Within hybrid DFT (HSE06), Co substituting for Ni in YNiSi (I41md) (1 in 10) is found to have a density of states within about 0.4 eV of the Fermi level of 0.516 states/eV per atom.
Within DFT (PBEsol), Rb2MnI6 (Fm-3m, no. 225) is found to have a net magnetic moment of 0.34 μB/atom.
Within DFT (r2SCAN), MgAl2S2Se2 (P1, no. 1) is found to have a mean electron effective mass of 0.48 m_e.
ZrAuZn2 (Fm-3m, no. 225) was studied in DFT (PBEsol), where its elastic constant C44 equals 54.32 GPa, its Poisson's ratio (Hill average) equals 0.360, its longitudinal speed of sound in a polycrystal equals 4.213 km/s, its transverse speed of sound in a polycrystal equals 1.970 km/s and its elastic Debye temperature equals 261.5 K.
Within DFT (r2SCAN), the (110) facet of RuIr (I4_1/amd, no. 141) (8.1 Å film) is found to have a work function of 4.45 eV.
A neutral vacancy on the Sn sublattice (V(Sn)) in YRh2Sn (P6_3/mmc, no. 194) (32-atom cell) was studied in r²SCAN+SOC, where its density of states within about 0.4 eV of the Fermi level equals 0.709 states/eV per atom.
As measured, bulk Li2TeS3 (P21/c) has a band gap of 1.95 eV (powder, diffuse reflectance). Within DFT (LDA), the (010) surface of Li2TeS3 (P21/c) (5.7 Å film) is found to have a calculated smallest direct gap of 1.345 eV.
pyrite-type GeN2 was studied in hybrid DFT (HSE06), where its calculated widest gap near the Fermi level equals 3.898 eV and its calculated gap between filled and empty levels equals 3.898 eV.